Simulation summary

At the r2SCAN+rVV10 level, C8H12Cl6N6O2Sn in P-1 shows a V/N of 12 Å3/atom. Experimentally, C8H12Cl6N6O2Sn (P-1) has a volume of 12.55 Å³/atom (295 K, diffraction).
According to r2SCAN shifted to the HSE06 gap, AgTiWO6 in C2/c has a principal index of refraction at λ = 589 nm with vibration direction 46° from c of 5.64, a refractive index for 589 nm light polarised parallel to the b-axis of 2.94 and an index of refraction at 44° to the a-axis for a wavelength of 589 nm of 3.26.
At the DFT (r2SCAN) level, Ag7ZnGa2Sn2 in Cmmm shows a mean atoms-in-molecules (AIM) basin volume for Ag of 18.6 Å3, a mean atoms-in-molecules (AIM) basin volume for Zn of 14.1 Å3, a mean atoms-in-molecules (AIM) basin volume for Ga of 17.6 Å3 and a mean atoms-in-molecules (AIM) basin volume for Sn of 22.2 Å3.
According to r2SCAN+rVV10 shifted to the HSE06 gap, tin monosulfide (SnS) in Cmc21 has a calculated absorption onset energy minus bandgap of 0.20 eV, an energy at which direct absorption first reaches 10 per micrometre of 2.19 eV, an α at 589 nm (direct transitions only) of 6.1 per μm and an ideal solar cell efficiency for a 0.5 μm thick absorber with direct absorption only of 25.2 %.
At the DFT (r2SCAN) level, Tl2PuF6 in P42/mnm shows a hull distance of 65 meV per atom, an atomization energy per atom of 4.40 eV per atom, a density of 6.23 g/cm³ and a DFT+SOC formation energy of -2.964 eV per atom.
According to r2SCAN shifted to the HSE06 gap, SmPS4 in I41/acd has a static refractive index n(0) of 2.34, an optical dielectric constant of 5.49, an optical constant n at 589 nm of 2.45, a long-wavelength refractive-index anisotropy of 0.042, a birefringence (λ = 589 nm) of 0.049 and an Abbe number Vd of 16.
According to DFT (r2SCAN), Y6AgS4 in Cmcm has an interband ε2 at 3 eV of 4.9 and an interband ε2 at 5 eV of 4.5.
According to r2SCAN+rVV10, FrHgAs in P63/mmc has an average QTAIM charge of Fr of 0.74 e, an average QTAIM charge of Hg of -0.09 e and an average QTAIM charge of As of -0.65 e.
At the DFT (r2SCAN) level, K2Li12Te7 in P-3 shows a mean atoms-in-molecules (AIM) basin volume for K of 22.1 Å3, a mean atoms-in-molecules (AIM) basin volume for Li of 4.2 Å3 and a mean atoms-in-molecules (AIM) basin volume for Te of 58.5 Å3.
At the DFT (r2SCAN) level, TiVMo6 in P4/mmm shows a Ti 3d orbital occupancy per atom of 2.8, a DOS-weighted average of E − EF over occupied Ti 3d states of -1.67 eV, a V 3d orbital occupancy per atom of 3.8, a DOS-weighted average of E − EF over occupied V 3d states of -1.66 eV, a Mo 4d orbital occupancy per atom of 5.2 and a DOS-weighted average of E − EF over occupied Mo 4d states of -2.42 eV.
According to hybrid DFT (HSE06), NiF4 in C2/m has a size of the largest magnetic moment inside any nickel atomic sphere of 1.76 Bohr magnetons.
According to r2SCAN+rVV10, molybdenum disulfide (MoS2) in P-6m2 has a density of 4.76 g/cm³. Experiment gives MoS2 (hexagonal, molybdenite, P63/mmc) a density of 5.06 g/cm³ (288 K).
According to DFT (r2SCAN), Co7Pd in P-6m2 has a mean atoms-in-molecules (AIM) basin volume for Co of 10.8 Å3 and a mean atoms-in-molecules (AIM) basin volume for Pd of 14.6 Å3.
According to r2SCAN shifted to the HSE06 gap + SOC, La3BiTe3 in R-3 has a calculated absorption onset energy minus bandgap of 0.22 eV, an energy at which direct absorption first reaches 10 per micrometre of 1.19 eV, an α at 589 nm (direct transitions only) of 14 per μm and an ideal solar cell efficiency for a 0.5 μm thick absorber with direct absorption only of 15.0 %.
According to DFT (r2SCAN), Tb6Ni2Ga in Immm has a reflectance at 450 nm of 51 %, a reflectance at 550 nm of 54 %, a reflectance at 633 nm of 58 % and a reflectance at 650 nm of 58 %.
At the DFT (r2SCAN) level, magnesium metagermanate (MgGeO3) in Pbca shows an effective mass of electrons of 0.40 m_e.
At the DFT (r2SCAN) level, NaRuO2 in C2/m shows a density of 6.02 g/cm³.
According to DFT (r2SCAN), PdPt4B in C2/c has a volume-normalized absorption cross section of a small nanosphere in water (400–700 nm) of 18 μm²/μm³ and a volume-normalized absorption cross section of a small nanosphere in water (700–1350 nm) of 3.5 μm²/μm³.
According to DFT (r2SCAN), W2Ru5GaB2 in P4/mbm has an unscreened Drude plasma frequency ħω_p of 3.33 eV, a smallest eigenvalue of the unscreened plasma frequency tensor of 1.30 eV, a solar energy absorption of an opaque layer of 44 %, a T_lum (film thickness 10 nm) of 16 %, a width of the hyperbolic region of 0.00 eV and a ⟨ε2^inter⟩ (800–2500 nm) of 26.
At the DFT (r2SCAN) level, Ca4In3Si in Pmm2 shows an elastic stiffness C11 of 59.6 GPa, an elastic stiffness C12 of 35.9 GPa, an elastic stiffness C13 of 30.8 GPa, an elastic stiffness C22 of 49.6 GPa, an elastic stiffness C23 of 17.6 GPa and an elastic stiffness C33 of 82.4 GPa.
At the r2SCAN+rVV10 level, C10H10N4O4S2 in P21/c shows a C 2p orbital occupancy per atom of 2.5, a C 2p-band center vs. VBM (occupied states) of -5.88 eV, a H 1s orbital occupancy per atom of 0.6, a H 1s-band center vs. VBM (occupied states) of -7.84 eV, an O 2p orbital occupancy per atom of 4.7 and an O 2p-band center vs. VBM (occupied states) of -3.35 eV.
According to DFT (r2SCAN), MgZrIr2 in P4/mmm has a DOS at EF of 0.17 per eV per atom.
According to DFT (r2SCAN), MoPt6Al in P4/mmm has a net magnetic moment μ of 0.2 μB per atom.
At the DFT (r2SCAN) level, AgRhO3 in Pmma shows a mean atoms-in-molecules (AIM) basin volume for Ag of 15.7 Å3, a mean atoms-in-molecules (AIM) basin volume for Rh of 10.9 Å3 and a mean atoms-in-molecules (AIM) basin volume for O of 10.5 Å3.